First-principles data

- beta-Pb3V2O8: hybrid DFT (HSE06) net spin moment 0.0 Bohr magnetons per atom
- Pb2CdTeO6 [No. 15]: hybrid DFT (HSE06) calculated minimum direct band gap 3.76 eV, calculated fundamental gap including spin–orbit effects 3.18 eV
- MgIn2Te4 [No. 82]: r2SCAN+rVV10 density 5.15 g/cm³, decomposition energy (negative if stable) -11 meV atom⁻¹, atomisation energy per atom 3.05 eV per atom [experiment: MgIn2Te4 (β-Cu2HgI4 type, I-42m): density = 5.39 g/cm³]
- ordered Mg0.25Zn0.75O [No. 31]: hybrid DFT (HSE06) formation enthalpy -1.8 eV per atom
- Y5Al2O2 [No. 74]: DFT (r2SCAN) B0 74 GPa
- TlHoS2 [R-3m]: r2SCAN+rVV10 B0 54 GPa
- 6H-SiC [No. 186]: DFT (r2SCAN) shear modulus 203 GPa, elastic modulus (E) 469 GPa [experiment: shear modulus = 194 GPa (6H, ceramic, representative of fully dense polycrystal), Young's modulus = 410 GPa (α (mainly 6H), ceramic, 99.3% dense, sintered with 3700 ppm B, minor graphite)]
- HfTe5 [Cmcm]: r2SCAN+D4 E_exf per unit area 13.3 meV/Å^2, exfoliation energy per unit area without the van der Waals term 3.94 meV/Å^2
- CaF2-type PtAl2, (3 3 1) facet: DFT (r2SCAN) E_vac − EF 4.5 eV
- MnCo [P4/mmm]: DFT (r2SCAN) (remark: the magnetic order is undecided) maximum local magnetic moment 3.66 μB, magnetisation μ0M 0.46 T, magnitude of the spin polarization at the Fermi level 87 %
- Na5PS4F2 [Amm2]: hybrid DFT (HSE06) calculated minimum direct band gap 3.74 eV
- ZrBe8Sn7As12P4 [No. 1], (2 1 0) facet: DFT (r2SCAN) surface energy 0.8 J/m2
- cubic NiO: r2SCANh average volume per atom 9 Å³/atom [experiment: volume = 9.08 Å³/atom (diffraction)]
- Ba7Ru16VO48 [No. 157]: DFT (r2SCAN) density 5.27 g/cm³, decomposition energy (negative if stable) 75 meV atom⁻¹, atomisation energy per atom 5.16 eV per atom
- Al4CON2 [No. 121]: hybrid DFT (HSE06) calculated minimum direct band gap 3.60 eV
- TaNiAs [No. 62]: DFT-PBEsol shear modulus 77 GPa, elastic modulus (E) 207 GPa
- calcite-type ScBO3, (10-14) facet: DFT (r2SCAN) surface energy 1.0 J/m2
- TlMgBr3 [No. 63]: DFT (r2SCAN) formation enthalpy -1.4 eV per atom
- K3NbTe4 [No. 217], (4 1 1) facet: r2SCAN+rVV10 (remark: perhaps lowered by a distortion) surface energy 0.3 J/m2
- NdTaO4 [No. 15]: hybrid DFT (HSE06) (remark: 4f levels left out) calculated Eg 5.7 eV
- Ca2CuO2Cl2 [I4/mmm]: r2SCAN+rVV10 net spin moment 0.0 Bohr magnetons per atom
- ZrFe3Co3Ga6 [No. 2]: DFT (r2SCAN) shear modulus 77 GPa, elastic modulus (E) 194 GPa
- L21 Cu2MnIn: DFT (r2SCAN) maximum local magnetic moment 3.98 μB, magnetisation μ0M 0.80 T, magnitude of the spin polarization at the Fermi level 23 %, energetic preference for ferromagnetism over the lowest-lying alternative ordering 54 meV per magnetic atom [experiment: saturation magnetisation = 0.77 T (0 K)]
- Sr3CdO4 [No. 221]: DFT (r2SCAN) formation enthalpy -2.5 eV per atom